{"formula": "rutile GeO₂", "case": "Liᵢ×, 24-atom supercell", "xc": "rSCAN", "calculated widest gap in the density of states around EF [eV]": 1.803, "calculated ε(lowest unoccupied) − ε(highest occupied) [eV]": 0.000, "observed": "undoped GeO2 (rutile, P42/mnm): band gap = 4.68 eV (10 K, optical absorption)"}
{"formula": "KLiTe", "sg": "P4/nmm", "case": "I_{Te}, doped at 1 in 8, biaxially strained by -1% in the (001) plane", "xc": "PBE", "calculated widest gap in the density of states around EF [eV]": 2.116, "calculated ε(lowest unoccupied) − ε(highest occupied) [eV]": 0.000}
{"formula": "B1 LiH", "xc": "r²SCAN", "calculated widest gap in the density of states around EF [eV]": 3.573, "calculated ε(lowest unoccupied) − ε(highest occupied) [eV]": 3.573}
{"formula": "K₂PdCl₄", "sg": "P4/mmm", "case": "V_{K}×, 28-atom supercell", "xc": "WC", "calculated widest gap in the density of states around EF [eV]": 1.508, "calculated ε(lowest unoccupied) − ε(highest occupied) [eV]": 0.000, "observed": "undoped K2PdCl4 (P4/mmm): optical gap = 1.83 eV (single crystal, 8 K, optical absorption)"}
{"formula": "Mg₅ZnO₆", "sg": "C2/m", "case": "Zn_{Mg}× (site 1 of 3), 24-atom supercell", "xc": "HSE06@PBE", "calculated widest gap in the density of states around EF [eV]": 5.008, "calculated ε(lowest unoccupied) − ε(highest occupied) [eV]": 5.008}
{"formula": "KFeSe₂", "sg": "C2/c", "xc": "r2SCANh", "calculated widest gap in the density of states around EF [eV]": 1.955, "calculated ε(lowest unoccupied) − ε(highest occupied) [eV]": 1.955, "max. atomic spin moment ms [μB]": 3.530, "observed": "ordered moment = 3 μB (powder, for Fe, neutron diffraction)"}
{"formula": "Cd₂SSe", "sg": "P3m1", "xc": "HSE06", "calculated widest gap in the density of states around EF [eV]": 1.846, "calculated ε(lowest unoccupied) − ε(highest occupied) [eV]": 1.846}
{"formula": "GaAl3N4", "sg": "P-43m", "xc": "HSE06", "calculated widest gap in the density of states around EF [eV]": 4.641, "calculated ε(lowest unoccupied) − ε(highest occupied) [eV]": 4.641, "observed": "Al0.75Ga0.25N (alloy, wurtzite, P63mc): band gap = 5.25 eV (film, 300 K, deep-UV photoluminescence)"}
{"formula": "GaAl₅P₆", "sg": "C222", "xc": "PBE", "calculated widest gap in the density of states around EF [eV]": 1.646, "calculated ε(lowest unoccupied) − ε(highest occupied) [eV]": 1.646}
{"formula": "HfZrTi₂O₈", "sg": "I4̄", "case": "V_{O}× (site 2 of 2), 24-atom supercell", "xc": "r2SCANh", "calculated widest gap in the density of states around EF [eV]": 2.828, "calculated ε(lowest unoccupied) − ε(highest occupied) [eV]": 1.315}
{"formula": "w-BN", "case": "C_{N}, 1 of 18 replaced", "xc": "PBEsol", "calculated widest gap in the density of states around EF [eV]": 4.593, "calculated ε(lowest unoccupied) − ε(highest occupied) [eV]": 0.000, "observed": "undoped BN (phase not stated): band gap = 6.4 eV (300 K, indirect)"}
{"formula": "Ga₃PAs₂", "sg": "P3m1", "case": "(0001) biaxial strain ε = +0.5% (a {111} plane of the underlying cubic structure)", "xc": "PBE0@PBE", "calculated widest gap in the density of states around EF [eV]": 1.902, "calculated ε(lowest unoccupied) − ε(highest occupied) [eV]": 1.902}